Calculated properties

* YK₂BiSeS₃ (Pm, no. 6): PBEsol calculated bandgap 2.01 eV
* GeSbS₃ (R3̄, no. 148): optPBE-vdW calculated bandgap 0.59 eV
* Sr-Mg-Cu compound SrMgCu₂ (R3̄m, no. 166): HSE06 calculated bandgap 0.00 eV
* Sr3In (P4/mmm): HSE06 calculated bandgap 0.00 eV
* MgBe₅S₂Te₄ (P3m1, no. 156), uniaxial [0001] strain of +3%, laterally clamped: HSE06 calculated bandgap 1.37 eV
* Sc4InAl (P-6m2): HSE12 calculated bandgap 0.00 eV
* cadmium hafnium oxide (CdHfO₃) (R3c, no. 161): HSE06 calculated bandgap 4.06 eV
* cadmium zinc sulfide (CdZn₅S₆) (R3m, no. 160): optB86b-vdW calculated bandgap 1.52 eV
* CsBrF2 (R-3m), -1.5% biaxial strain in the (0001) plane: AM05 calculated bandgap 3.15 eV
* ordered Mg₀.₂₅Cd₀.₇₅S₀.₂₅Se₀.₇₅ (R3m, no. 160), ε_biax = +2% in the (0001) plane, all other strains zero: PBEsol calculated bandgap 0.79 eV
* magnesium zinc sulfide (MgZn₅S₆) (Pmm2, no. 25): GLLB-SC calculated bandgap 3.91 eV
* Au2Ge2BiSb (Pm), +1% uniaxial strain along [001], other dimensions held: HSE06 (remark: doubtful: it relaxed to a cell whose proportions differ from the given one's by over 8%) calculated bandgap 0.00 eV
* SiCl₄ (I4̄2m, no. 121): SCAN+rVV10 calculated bandgap 6.23 eV
* Sc-Zn-In compound Sc₃ZnIn₂ (P4/mmm, no. 123): LDA calculated bandgap 0.00 eV
* ordered LaIn₀.₅Ga₁.₅Al₂ (Amm2, no. 38), uniaxial [001] strain of +1.6%, laterally clamped: HSE12s calculated bandgap 0.00 eV
* SnPbC2Si8 (P1): r2SCAN calculated bandgap 0.00 eV
* HfPtSi (F-43m), +2% uniaxial strain along [001], other dimensions held: r2SCAN calculated bandgap 1.38 eV
* Ir-Rh-Sn compound IrRhSn₄ (P4/mmm, no. 123): HSE06 calculated bandgap 0.00 eV
* YNbO4 (P2/c): PBEsol calculated bandgap 3.39 eV; vs measured: YNbO4 (C2/c): band gap 4.1 eV (powder, absorption edge and luminescence excitation)
* barium lead fluoride (BaPbF₆) (R3̄, no. 148): r2SCAN calculated bandgap 4.04 eV
* wurtzite-derived Zn₂PN₃, +2% isotropic strain within the (010) plane: B1WC calculated bandgap 3.80 eV; vs measured: unstrained Zn2PN3 (Cmc21): band gap 4.2 eV (powder, N K-edge X-ray emission and absorption spectroscopy)
* Pt3TeS5 (Cm), -1.5% uniaxial strain along [010]: HSE06+D3(BJ) (remark: doubtful: the gap is so narrow that the bands may be crossed or inverted) calculated bandgap 0.06 eV
* tantalum titanium aluminum boride (TaTi₂AlB₈) (P6/mmm, no. 191): AM05 calculated bandgap 0.00 eV
* Cr4NiGaS8 (F-43m): PBEsol+DMFT calculated bandgap 0.54 eV
* Mn-Fe-Al compound MnFeAl (P4/nmm, no. 129): vdW-DF calculated bandgap 0.00 eV
* rhombohedral AlF₃: DD-RSH-CAM calculated bandgap 15.49 eV; vs measured: band gap 11.0 eV (approximate value)
* PdF2-type MgF₂, pressure: 4 GPa: DD-r2SCANH calculated bandgap 13.54 eV; vs measured: MgF2 (P42/mnm) at ambient pressure: band gap 12.4 eV (reflectance)
* Ga₂NSb (Pmc2₁, no. 26), +2.4% axial strain in the [100] direction: HSE06 calculated bandgap 0.00 eV
* V-Au compound VAu₇ (Fm3̄m, no. 225): PBEsol+SOC calculated bandgap 0.00 eV
* AlBP₂ (P4̄m2, no. 115), -1% isotropic strain within the (001) plane: r2SCAN calculated bandgap 0.80 eV
* Sr₂AsBr (C2/m, no. 12): DD-RSH-CAM+SOC calculated bandgap 2.48 eV
* Y-Cu-Sn compound Y₂Cu₂Sn (P2/m, no. 10): HSE06 calculated bandgap 0.00 eV